- rock-salt AgBr, P = 6 GPa: r²SCAN average volume per atom 22 Å³ per atom [experimental value: AgBr (Fm-3m) at ambient pressure: volume = 24.07 Å³/atom (diffraction)]
- NbRhSr₄O₈ in C2/m: MACE-MPA-0 (machine-learned potential) frequency of the lowest Γ-point optical mode (negative values denote imaginary frequencies) 56.43 1/cm
- CdPb₅Se₆ in C2/m: GGA-PBEsol (remark: doubtful) electron effective mass 0.17 m₀
- Re₂S₃Se in P3m1: GGA-PBE magnetic moment per atom 0.1 Bohr magnetons per atom
- Sn₂SSe in R-3m, biaxially strained by -1% in the (11-20) plane: GGA-PBE calculated Eg^dir 0.377 eV
- TiTaW6 in Pmmm, +0.8% biaxial strain in the (001) plane: PET-MAD-S 1.6 (machine-learned potential) average volume per atom 16 Å³ per atom
- AlAg₂Li in Fm-3m: optB88-vdW DOS near EF (about ±0.2 eV) 0.277 states/eV per atom, average electron speed at the Fermi level 12.03 10⁵ m/s, modulus of rigidity (Hill average) 32.24 GPa, polycrystalline Young's modulus (Hill) 84.56 GPa, single-crystal elastic constant C11 95.04 GPa, single-crystal elastic constant C12 64.51 GPa
- AlGa₂InO₆ in R3, R3-ordered, unlike-pair fraction 100%: r²SCAN calculated band gap Eg 3.4 eV
- Co in Fm-3m: GGA-PBEsol K0 246 GPa [experimental value: bulk modulus = 182 GPa (300 K)]
- Zn₄Te₃S in P-43m, biaxially strained by -0.8% in the (001) plane: GGA-PBE (remark: doubtful) electron effective mass 0.11 m₀
- AgH₄SbO₄ in P2/m, in the unit cell of AgH₄AsO₄: LDA calculated band gap Eg 0.9 eV
- SnSi₃O₈ in Immm, biaxially strained by -2% in the (001) plane: GGA-PBEsol electron effective mass 0.36 m₀
- NiCoFe in Imm2: GGA-PBE magnetic moment per atom 1.6 Bohr magnetons per atom [experimental value: Fe0.333Co0.333Ni0.333 (alloy, Fm-3m): saturation moment per atom = 1.702 μB (5 K, SQUID magnetometry)]
- anticotunnite Cs₂Se: revPBE+D3(BJ) (remark: doubtful: it includes the strain energy of another functional's geometry) E − E(P63/mmc) -39.63 meV per atom
- ZnCdO₂ in R3m: r²SCAN theoretical density 6.272 g cm⁻³, ⟨dNN⟩ 2.036 angstrom, lattice parameter a 3.362 angstrom, unit-cell edge length c 34.04 angstrom, mean Cd-site bond distance (CN = 4) 2.166 angstrom
- TiHfZr₂O₈ in P1, biaxially strained by +1% in the (100) plane: LDA (remark: doubtful) minimum first-shell coordination distance d_min of Zr 2.039 angstrom
- SnCaCs₂Br₆ in P4/mmm: HSE06@PBE calculated Eg^dir 1.804 eV
- MnCl₂ in C2/m, in the unit cell of MnBr₂: r²SCAN+rVV10 magnetic moment per atom 0.0 Bohr magnetons per atom
- BaCu2O2 in I41/amd, -4.5% biaxial strain in the (100) plane: r²SCAN theoretical density 6.220 g cm⁻³, ⟨dNN⟩ 1.938 angstrom, maximum first-shell Ba–neighbour separation r_max 3.013 angstrom, εzz (z normal to the (100) plane) 5.222 %
- PdFeTiSi₂ in I-4m2: PET-OMat-S (machine-learned potential) (remark: without LO-TO splitting) ω_max(Γ) 540 1/cm
- Al₆TaTi in C2/m: r²SCAN theoretical density 5.191 g cm⁻³, ⟨dNN⟩ 2.698 angstrom, lattice parameter a 9.369 angstrom, b-axis lattice constant 3.823 angstrom, unit-cell edge length c 7.647 angstrom, conventional unit-cell parameter β 114.1 degrees
- SnSi₅Ge₆ in C2: GGA-PBEsol K0 75 GPa
- GeSiO4 in I41md: HSE06@PBE calculated Eg^dir 5.316 eV
- Ir₂FeBa₃O₉ in P6₃/mmc: r²SCAN magnetic moment per atom 0.0 Bohr magnetons per atom